Computed values

Crystal & Space group & System & Method & Cell volume per atom [A^3/atom] & observed \\
\hline
beta-Sn & - & -0.8% [110] uniaxial strain & PBE+D3(BJ) & 26.9 & unstrained Sn (I41/amd): volume = 27.05 Å³/atom (diffraction) \\
cubic GeSe & - & - & GGA-PBEsol & 21.5 & GeSe (Pnma): volume = 22.57 Å³/atom (diffraction) \\
KLaSiS₄ & P2₁/m & -1% [100] uniaxial strain & MACE-MPA-0 (machine-learned potential) & 26.7 & - \\
Cs2ZrF6 & P-3m1 & - & PET-OMat-S (machine-learned potential) & 21.0 & volume = 19.81 Å³/atom (diffraction) \\